Relaxed structures from a DFT study of Zr on Ga's site in GaAs (F-43m); neutral

They can include metastable forms, forms that only their symmetry keeps from distorting, and reference structures, such as a clean host or a free molecule. Many lattices were held, and may come from another functional.

A supercell with the defect (32 As, 31 Ga and 1 Zr atoms, net moment 1 μB), relaxed in r2SCAN:
64
Lattice="0 11.3437 0 -11.3437 0 0 0 0 11.3437" pbc="T T T"
Ga -8.464 2.868 0.008
Ga -5.671 5.668 0
Ga 0.001 5.667 0
Ga -2.877 8.467 0.008
Ga -5.671 11.339 0
Zr 0 11.341 0
As -4.26 1.417 1.421
As -7.066 4.271 1.427
As -1.421 4.25 1.415
As -9.922 7.084 1.415
As -4.276 7.064 1.428
As -7.083 9.918 1.42
As -9.832 1.497 1.495
As -1.509 9.839 1.494
Ga -5.666 2.836 2.841
Ga -8.508 5.67 2.836
Ga -2.834 5.665 2.836
Ga -5.676 8.5 2.841
Ga -8.469 0.001 2.866
Ga -0.004 2.858 2.86
Ga -11.338 8.477 2.86
Ga -2.874 11.334 2.866
As -7.07 1.421 4.272
As -1.418 1.409 4.251
As -9.923 4.261 4.265
As -4.249 4.251 4.258
As -7.093 7.084 4.258
As -1.42 7.075 4.265
As -9.924 9.926 4.251
As -4.273 9.915 4.272
Ga -8.511 2.829 5.675
Ga -2.832 2.829 5.67
Ga -5.671 5.667 5.672
Ga 0.001 5.668 5.672
Ga -8.51 8.507 5.67
Ga -2.832 8.507 5.675
Ga -5.671 11.34 5.672
Ga 0.001 11.339 5.672
As -9.925 1.409 7.093
As -4.272 1.421 7.072
As -7.094 4.251 7.087
As -1.419 4.261 7.079
As -9.923 7.075 7.079
As -4.249 7.084 7.087
As -7.07 9.915 7.072
As -1.418 9.926 7.093
Ga -2.874 0.001 8.478
Ga -5.676 2.836 8.504
Ga -11.338 2.858 8.484
Ga -8.508 5.665 8.508
Ga -2.834 5.67 8.508
Ga -5.666 8.5 8.504
Ga -0.004 8.477 8.485
Ga -8.469 11.334 8.479
As -1.511 1.497 9.849
As -7.082 1.417 9.924
As -9.922 4.25 9.93
As -4.276 4.271 9.917
As -7.067 7.064 9.917
As -1.42 7.084 9.93
As -9.833 9.839 9.85
As -4.26 9.917 9.924
Ga -2.878 2.868 11.337
Ga -8.465 8.467 11.337

A supercell with the defect (108 As, 107 Ga and 1 Zr atoms, net moment 1 μB), relaxed in r2SCAN:
216
Lattice="0 17.0155 0 -17.0155 0 0 0 0 17.0155" pbc="T T T"
Ga -11.337 0 0
Ga -5.678 0 0
Zr 0 0 0
Ga -8.508 2.84 0
Ga -14.13 2.874 0.006
Ga -5.691 5.691 0.002
Ga 0 5.671 0
Ga -14.178 8.508 0
Ga -8.508 8.508 0
Ga -2.837 8.508 0
Ga -11.324 11.325 0.002
Ga 0 11.344 0
Ga -2.885 14.142 0.006
Ga -8.508 14.176 0
As -9.922 1.419 1.419
As -4.268 1.422 1.422
As -12.726 4.283 1.424
As -7.094 4.259 1.421
As -1.422 4.253 1.414
As -15.598 7.09 1.418
As -9.919 7.099 1.423
As -4.255 7.091 1.419
As -12.761 9.924 1.419
As -7.097 9.916 1.423
As -1.418 9.925 1.418
As -4.29 12.732 1.424
As -15.594 12.763 1.414
As -9.922 12.756 1.421
As -12.748 15.594 1.422
As -7.094 15.596 1.419
As -15.498 1.498 1.499
As -1.518 15.517 1.499
Ga -8.508 0 2.84
Ga -11.331 2.84 2.84
Ga -5.678 2.84 2.84
Ga -14.176 5.676 2.835
Ga -8.507 5.676 2.839
Ga -2.835 5.672 2.835
Ga -11.345 8.509 2.838
Ga -5.671 8.507 2.838
Ga 0 8.508 2.837
Ga -14.18 11.344 2.835
Ga -8.508 11.34 2.839
Ga -2.839 11.34 2.835
Ga -11.337 14.176 2.84
Ga -5.684 14.176 2.84
Ga -14.13 0.006 2.873
Ga -0.003 2.862 2.862
Ga -17.012 14.153 2.862
Ga -2.885 17.009 2.873
As -12.726 1.424 4.283
As -7.094 1.42 4.259
As -1.422 1.414 4.253
As -15.594 4.27 4.27
As -9.921 4.259 4.26
As -4.254 4.254 4.255
As -12.761 7.091 4.257
As -7.088 7.091 4.257
As -1.419 7.09 4.255
As -15.597 9.925 4.255
As -9.927 9.924 4.257
As -4.254 9.924 4.257
As -1.422 12.745 4.27
As -12.762 12.761 4.255
As -7.094 12.756 4.26
As -15.594 15.601 4.253
As -9.922 15.595 4.259
As -4.29 15.592 4.283
Ga -5.691 0.003 5.691
Ga 0 0 5.671
Ga -14.176 2.836 5.676
Ga -8.507 2.84 5.676
Ga -2.835 2.835 5.671
Ga -11.344 5.674 5.674
Ga -5.67 5.673 5.672
Ga -0.001 5.682 5.682
Ga -14.179 8.509 5.672
Ga -8.508 8.508 5.673
Ga -2.836 8.507 5.672
Ga -11.345 11.343 5.672
Ga -5.671 11.342 5.674
Ga 0.001 11.334 5.682
Ga -14.18 14.18 5.671
Ga -8.508 14.176 5.676
Ga -2.839 14.18 5.676
Ga -11.324 17.013 5.691
As -15.598 1.418 7.09
As -9.919 1.422 7.1
As -4.255 1.419 7.091
As -12.761 4.256 7.092
As -7.088 4.257 7.091
As -1.419 4.254 7.091
As -15.596 7.094 7.094
As -9.926 7.091 7.091
As -4.254 7.09 7.09
As -12.762 9.925 7.09
As -7.09 9.925 7.091
As -1.42 9.921 7.094
As -15.597 12.761 7.091
As -9.927 12.759 7.091
As -4.254 12.759 7.092
As -12.761 15.596 7.091
As -7.097 15.593 7.1
As -1.418 15.598 7.09
Ga -14.178 0 8.508
Ga -8.508 0 8.508
Ga -2.837 0 8.508
Ga -11.345 2.839 8.509
Ga -5.671 2.839 8.507
Ga 0 2.837 8.508
Ga -14.179 5.673 8.509
Ga -8.508 5.673 8.508
Ga -2.836 5.673 8.506
Ga -11.343 8.508 8.508
Ga -5.672 8.508 8.508
Ga 0 8.508 8.508
Ga -14.179 11.343 8.506
Ga -8.508 11.343 8.508
Ga -2.836 11.343 8.509
Ga -11.345 14.177 8.507
Ga -5.671 14.177 8.509
Ga 0 14.179 8.508
As -12.761 1.419 9.925
As -7.097 1.422 9.916
As -1.418 1.418 9.926
As -15.597 4.254 9.925
As -9.927 4.257 9.925
As -4.254 4.256 9.924
As -12.762 7.09 9.925
As -7.09 7.091 9.925
As -1.42 7.094 9.921
As -15.596 9.921 9.921
As -9.926 9.925 9.925
As -4.254 9.925 9.925
As -12.761 12.759 9.924
As -7.088 12.759 9.925
As -1.419 12.761 9.925
As -15.598 15.598 9.926
As -9.919 15.593 9.916
As -4.255 15.596 9.925
Ga -11.324 0.003 11.325
Ga 0 0 11.344
Ga -14.18 2.835 11.344
Ga -8.508 2.84 11.339
Ga -2.839 2.836 11.34
Ga -11.345 5.673 11.343
Ga -5.671 5.674 11.342
Ga 0.001 5.682 11.334
Ga -14.179 8.507 11.343
Ga -8.508 8.508 11.342
Ga -2.836 8.509 11.343
Ga -11.344 11.342 11.342
Ga -5.67 11.343 11.343
Ga -0.001 11.334 11.334
Ga -14.176 14.18 11.34
Ga -8.507 14.176 11.339
Ga -2.835 14.18 11.344
Ga -5.691 17.013 11.325
As -4.29 1.424 12.733
As -1.422 4.27 12.745
As -15.594 12.745 12.745
As -12.726 15.592 12.733
As -15.594 1.414 12.763
As -9.922 1.42 12.757
As -12.762 4.254 12.761
As -7.094 4.259 12.756
As -15.597 7.09 12.761
As -9.927 7.091 12.759
As -4.254 7.091 12.759
As -12.761 9.924 12.759
As -7.088 9.924 12.759
As -1.419 9.925 12.761
As -9.921 12.756 12.756
As -4.254 12.761 12.761
As -7.094 15.595 12.757
As -1.422 15.601 12.763
Ga -2.885 0.006 14.142
Ga -14.13 17.009 14.142
Ga -8.508 0 14.175
Ga -11.337 2.84 14.176
Ga -5.684 2.84 14.175
Ga -17.012 2.862 14.153
Ga -14.18 5.672 14.18
Ga -8.508 5.676 14.176
Ga -2.839 5.676 14.18
Ga -11.345 8.507 14.177
Ga -5.671 8.509 14.177
Ga 0 8.508 14.178
Ga -14.176 11.34 14.18
Ga -8.507 11.34 14.176
Ga -2.835 11.344 14.18
Ga -11.331 14.176 14.175
Ga -5.678 14.176 14.176
Ga -0.003 14.153 14.153
As -1.518 1.498 15.517
As -15.498 15.517 15.517
As -12.748 1.422 15.594
As -7.094 1.419 15.597
As -15.594 4.253 15.601
As -9.922 4.259 15.595
As -4.29 4.283 15.592
As -12.761 7.091 15.597
As -7.097 7.099 15.593
As -1.418 7.09 15.598
As -15.598 9.925 15.598
As -9.919 9.916 15.593
As -4.255 9.924 15.597
As -12.726 12.732 15.592
As -7.094 12.756 15.595
As -1.422 12.763 15.601
As -9.922 15.596 15.597
As -4.268 15.594 15.594
Ga -2.885 2.874 17.009
Ga -11.324 5.691 17.013
Ga -5.691 11.325 17.013
Ga -14.13 14.142 17.009

A supercell with the defect (32 As, 31 Ga and 1 Zr atoms, net moment 1 μB), relaxed in HSE06 with r2SCAN's correction to the forces for the k-mesh:
64
Lattice="0 11.3332 0 -11.3332 0 0 0 0 11.3332" pbc="T T T"
Ga -5.667 0 0
Zr 0 0 0
Ga -8.46 2.866 0.006
Ga -5.667 5.666 0
Ga 0 5.666 0
Ga -2.874 8.466 0.006
As -4.256 1.42 1.419
As -1.418 4.249 1.412
As -7.063 4.27 1.424
As -9.914 7.085 1.412
As -4.27 7.064 1.424
As -7.076 9.914 1.419
As -9.819 1.498 1.498
As -1.514 9.835 1.498
Ga -5.662 2.837 2.838
Ga -8.503 5.669 2.832
Ga -2.831 5.664 2.832
Ga -5.671 8.495 2.838
Ga -8.46 0.005 2.867
Ga -0.005 2.857 2.858
Ga -11.329 8.476 2.858
Ga -2.874 11.327 2.867
As -1.418 1.413 4.248
As -9.914 9.921 4.248
As -7.063 1.425 4.27
As -9.914 4.261 4.26
As -4.245 4.253 4.252
As -7.087 7.081 4.252
As -1.418 7.073 4.26
As -4.27 9.909 4.27
Ga -5.667 0 5.667
Ga 0 0 5.667
Ga -8.503 2.832 5.669
Ga -2.831 2.832 5.664
Ga -5.667 5.666 5.667
Ga 0 5.666 5.667
Ga -8.503 8.501 5.664
Ga -2.831 8.501 5.669
As -9.914 1.413 7.084
As -4.27 1.425 7.063
As -7.087 4.253 7.081
As -1.418 4.261 7.072
As -9.914 7.073 7.072
As -4.245 7.081 7.081
As -7.063 9.909 7.063
As -1.418 9.921 7.084
Ga -2.874 0.005 8.467
Ga -5.671 2.837 8.496
Ga -11.329 2.857 8.476
Ga -8.503 5.664 8.501
Ga -2.831 5.669 8.501
Ga -5.662 8.495 8.496
Ga -0.005 8.476 8.476
Ga -8.46 11.327 8.467
As -1.514 1.498 9.835
As -9.819 9.835 9.835
As -7.076 1.42 9.913
As -9.914 4.249 9.92
As -4.27 4.27 9.908
As -7.063 7.064 9.908
As -1.418 7.085 9.92
As -4.256 9.914 9.913
Ga -2.874 2.866 11.328
Ga -8.46 8.466 11.328

A supercell with the defect (32 As, 31 Ga and 1 Zr atoms, net moment 1 μB), relaxed in PBEsol with r2SCAN's correction to the forces for the k-mesh:
64
Lattice="0 11.3667 0 -11.3667 0 0 0 0 11.3667" pbc="T T T"
Ga -8.524 2.834 0.006
Ga -2.877 2.884 0.024
Ga -5.699 5.675 0.002
Ga -8.491 8.488 0.021
Ga -2.863 8.489 0.003
As -4.26 1.412 1.425
As -7.11 4.257 1.422
As -1.41 4.262 1.427
As -9.943 7.09 1.427
As -4.28 7.084 1.423
As -7.098 9.948 1.42
As -9.911 1.418 1.476
As -1.482 9.868 1.515
Ga -5.684 2.836 2.839
Ga -2.838 5.677 2.841
Ga -5.682 8.525 2.841
Ga -2.865 0.001 2.89
Ga -11.335 2.856 2.861
Ga -8.523 5.675 2.85
Ga -11.347 8.495 2.88
Ga -8.494 11.361 2.873
As -7.095 1.431 4.28
As -1.413 1.431 4.265
As -9.942 4.276 4.287
As -4.266 4.262 4.257
As -7.097 7.101 4.259
As -1.43 7.097 4.269
As -9.936 9.943 4.277
As -4.28 9.94 4.283
Ga -0.001 0.001 5.684
Ga -8.523 2.845 5.696
Ga -2.842 2.844 5.675
Ga -5.681 5.682 5.684
Ga -0.001 5.697 5.67
Ga -8.518 8.514 5.685
Ga -2.841 8.522 5.691
Ga -5.692 11.365 5.686
As -9.943 1.419 7.103
As -4.276 1.424 7.081
As -7.095 4.261 7.108
As -1.433 4.302 7.066
As -9.941 7.083 7.086
As -4.264 7.105 7.109
As -7.094 9.936 7.094
As -1.412 9.938 7.1
Ga -5.678 2.838 8.529
Ga -11.354 2.913 8.455
Ga -8.523 5.677 8.522
Ga -2.836 5.695 8.53
Ga -11.331 8.51 8.507
Ga -5.675 8.531 8.532
Ga -8.499 11.359 8.509
Ga -2.866 11.362 8.482
As -1.514 1.571 9.815
As -7.101 1.42 9.945
As -9.943 4.265 9.946
As -4.273 4.282 9.943
As -7.094 7.094 9.936
As -1.409 7.113 9.94
As -9.87 9.891 9.926
As -4.25 9.95 9.95
Zr -0.1 0.016 11.313
Ga -5.681 -0.001 11.365
Ga -0.002 5.683 11.363

A supercell with the defect (32 As, 31 Ga and 1 Zr atoms, net moment 1 μB), relaxed in PBEsol with r2SCAN's correction to the forces for the k-mesh:
64
Lattice="0 11.3667 0 -11.3667 0 0 0 0 11.3667" pbc="T T T"
Ga -5.684 0 0
Zr 0 0 0
Ga -8.488 2.87 0.007
Ga -5.684 5.683 0
Ga 0 5.683 0
Ga -2.879 8.495 0.007
As -4.268 1.423 1.422
As -7.082 4.28 1.429
As -1.424 4.263 1.415
As -9.942 7.105 1.415
As -4.284 7.088 1.429
As -7.098 9.944 1.422
As -9.871 1.492 1.491
As -1.495 9.875 1.491
Ga -5.675 2.846 2.846
Ga -8.527 5.684 2.839
Ga -2.84 5.681 2.839
Ga -5.693 8.52 2.846
Ga -8.488 0.006 2.871
Ga -0.013 2.867 2.868
Ga -11.355 8.499 2.868
Ga -2.879 11.36 2.871
As -7.082 1.43 4.279
As -1.424 1.416 4.262
As -9.943 4.272 4.271
As -4.256 4.266 4.266
As -7.11 7.101 4.266
As -1.423 7.095 4.271
As -4.284 9.937 4.279
As -9.942 9.952 4.262
Ga -5.684 0 5.684
Ga 0 0 5.684
Ga -8.527 2.838 5.685
Ga -2.84 2.838 5.682
Ga -5.684 5.683 5.684
Ga 0 5.683 5.684
Ga -8.527 8.528 5.682
Ga -2.84 8.528 5.685
As -9.942 1.416 7.104
As -4.284 1.43 7.087
As -7.11 4.266 7.1
As -1.423 4.272 7.095
As -9.943 7.095 7.095
As -4.256 7.101 7.1
As -7.082 9.937 7.087
As -1.424 9.952 7.104
Ga -2.879 0.006 8.496
Ga -5.693 2.846 8.521
Ga -11.355 2.867 8.5
Ga -8.527 5.681 8.529
Ga -2.84 5.684 8.529
Ga -5.675 8.52 8.521
Ga -0.013 8.499 8.5
Ga -8.488 11.36 8.496
As -7.098 1.423 9.943
As -1.495 1.492 9.875
As -4.284 4.28 9.937
As -7.082 7.088 9.937
As -9.871 9.875 9.875
As -4.268 9.944 9.943
As -9.942 4.263 9.951
As -1.424 7.105 9.951
Ga -2.879 2.87 11.361
Ga -8.488 8.495 11.361
